tetragonal intermetallic CaMnBi2 in No. 129 by PET-OMat-S (machine-learned potential) (remark: not the ground state) => mean atomic volume 27.9 Å³/atom; vs measured: volume = 28.05 Å³/atom (diffraction)
α-silicon nitride in No. 159, C_{N} center (site 2 of 4), on 1 of 16 sublattice sites by revPBE => calculated largest E_g near the Fermi energy 2.930 eV, calculated energy gap between occupied and unoccupied states 0.000 eV; vs measured: undoped Si3N4 (P31c): optical gap = 5.6 eV (powder, diffuse reflectance edge)
trigonal magnesium zinc oxide (MgZnO2) in No. 156, V_{O}⁰ center (site 6 of 6), 36-atom supercell, referenced to the pure elements by GGA-PBEsol => formation energy E_f 3.87 eV
rhombohedral lanthanum iodide (LaI3) in No. 148, nanosheet, 1-layer-thick film by PBE+D3(BJ) => cleavage energy E_cl 0.19 J/m²
monoclinic N4 Pb1 Si2 in No. 6 by PET-MAD-S 1.6 (machine-learned potential) => G_VRH 72.06 GPa, VRH Young's modulus 186.6 GPa, highest phonon frequency at q = 0 for the cell used in the calculation 1008 1/cm
hexagonal intermetallic Mg6AlSn in No. 187 by GGA-PBE => average DOS within approximately ±0.4 eV of the Fermi level 0.433 states/eV per atom
K3Ag in Pm-3m by GGA-PBE (remark: doubtful: the cell and its end members may not have kept one structure) => mixing enthalpy (reference states: K and Ag, both in space group Fm-3m) 102.5 meV/atom
(11-20)-oriented trigonal Al1 B1 N2 surface in No. 156, 4.3 Å thick by PBE0@PBE => calculated lowest direct band-gap energy E_dir 3.519 eV
orthorhombic hafnium oxide (HfO2) in No. 29, (100) facet, 10.4 Å thick by GGA-PBEsol => ionization potential 7.19 eV
Sc5InN6 in Cmmm, (010) surface, 6.8 Å film by GGA-PBE => surface energy per unit area 1.16 J/m²
tetragonal sodium silver copper iodide (Na2AgCuI4) in No. 111 by GGA-PBE (remark: doubtful: the cell and its end members may not have kept one structure) => mixing enthalpy with respect to P-43m Na3CuI4 and P-43m Ag3CuI4 3.570 meV/atom
(110)-oriented orthorhombic intermetallic FeCoPd2 surface in No. 47, 8.8 Å thick by r²SCAN (remark: doubtful: it includes the strain energy of another functional's geometry) => surface energy per unit area 1.71 J/m²